Simulation summary

orthorhombic NbCa₂O₃N (space group No. 29) by r2SCAN+rVV10 → average volume per atom 13.4 Å³/atom
tetragonal thorium nitride iodide (space group No. 129) by DD-r2SCANH with spin-orbit coupling → calculated energy band gap 3.92 eV
BiInSe3 (space group R3m) by r²SCAN → ion-clamped dielectric constant 10.92, lowest optic-mode frequency ω_opt,min 34 cm⁻¹, highest zone-centre vibrational frequency including the LO shift 197 cm⁻¹, largest principal refractive index 3.53, average In BEC 3.87 e
rhombohedral Pd₃Na (space group No. 166) by r²SCAN → magnetization M 0.00 Bohr magnetons per atom
hexagonal B₂SeS (space group No. 186) by HSE → calculated Eg^dir 3.81 eV
LiYCl4 (space group P2/c) by the Bethe-Salpeter equation (on r2SCAN's bands) → lowest singlet exciton binding energy from the Bethe–Salpeter equation 1.136 eV, E(first bright exciton) − E(S1) 16 meV, total oscillator strength per unit volume of the lowest-energy bright exciton 0.11 per nm³, singlet–triplet exchange splitting of the lowest exciton 77.5 meV
LiScS2 (space group R-3m) by an optimally tuned hybrid → calculated energy band gap 2.97 eV
Na3BiMg2O6 (space group C2/m) by r²SCAN → maximum directional lattice thermal conductivity at 300 K from the Boltzmann transport equation with r2SCAN 7.05 W/m·K, mean free path above which phonons carry half of the heat at 300 K (Boltzmann transport, r²SCAN) 28.9 nm, isotopically pure average lattice thermal conductivity at 300 K (r2SCAN, BTE) 6.07 W/m·K, τ_4ph⁻¹/τ_tot⁻¹ for heat-carrying modes (r2SCAN-BTE, T = 300 K) 6 %
monoclinic PWO (space group No. 9) by HSE → magnetization M 0.00 Bohr magnetons per atom
Na4Te3 (space group I-43d) by r2SCAN+rVV10 → average volume per atom 28.9 Å³/atom
KNbSe2 (space group P63/mmc) by a calculation of effective masses (r2SCAN on HSE06's structure, without spin-orbit coupling) → minimum eigenvalue of the hole effective-mass tensor 0.42 m₀, hole effective mass in the heaviest direction 0.80 m₀, vertical energy spacing from the valence band edge to the next band below 0.76 eV, minimum energy separation to the next conduction band for states near the CBM 0.31 eV, minimum VB1–VB2 splitting over states near the VBM 0.51 eV, r2SCAN mean effective mass m* of the heavier carrier type 0.85 m₀
orthorhombic bismuth tribromide (space group No. 63) by r2SCAN+D4 → minimum VB1–VB2 splitting over states near the VBM 0.00 eV, minimum eigenvalue of the hole effective-mass tensor 0.21 m₀, hole effective mass in the heaviest direction 44.03 m₀, vertical energy spacing from the valence band edge to the next band below 0.02 eV, mean in-plane effective mass of holes mh* 0.25 m₀
orthorhombic yttrium tritelluride (space group No. 63) by PBEsol with the coupling to phonons → linear specific heat coefficient 2.69 mJ/(mol K²)
tetragonal Pd₂OBr₂ (space group No. 141) by HSE06+D3 → calculated energy band gap 1.69 eV
rhombohedral GaPdO₂ (space group No. 166), wavelength: 633, thickness: 10 by r2SCAN+rVV10, for the best-conducting or the mean polarisation → Epl of the lowest plasmon mode (best-conducting or average polarization) 3.07 eV, photon energy at which the interband ε2 reaches 1 for the best-conducting or the mean polarization 0.59 eV
orthorhombic titanyl hydroxide (space group No. 46) by r2SCAN+rVV10 → polar well depth 10.1 meV/atom, energy barrier for polarization reversal 10.1 meV/atom
tetragonal Al₅CrMoLi (space group No. 123) by GGA-PBEsol → formation enthalpy -0.15 eV atom⁻¹
cubic BiTlCs₂F₆ (space group No. 225) by HSE → magnetization M 0.00 Bohr magnetons per atom
tetragonal Pt₃Y₅ (space group No. 130) by r²SCAN → average volume per atom 24.6 Å³/atom
orthorhombic Sn₄La₂Li (space group No. 38) by r²SCAN → ρel-ph (T = 300 K, lowest-resistivity direction) 25.20 μΩ cm
monoclinic magnesium fluoride (space group No. 12) by r2SCAN+rVV10 → calculated energy band gap 6.83 eV; vs measured: MgF2 (P42/mnm): band gap 12.4 eV (reflectance)
KGeAs (space group P63mc), start: r²SCAN by G0W0 from r2SCAN → G0W0-corrected r2SCAN minimum direct band gap 1.16 eV, difference between the direct and fundamental band gaps (G0W0 from r2SCAN) 0.03 eV
cubic lanthanum titanium trioxide by r²SCAN → magnetization M 0.06 Bohr magnetons per atom; vs measured: LaTiO3 (phase not stated): saturation moment per atom 0.0014 μB (polycrystal, 4.2 K, weak ferromagnet, approximate value)
tetragonal Li₂BeC₂N₄ (space group No. 122) by HSE → calculated energy band gap 5.48 eV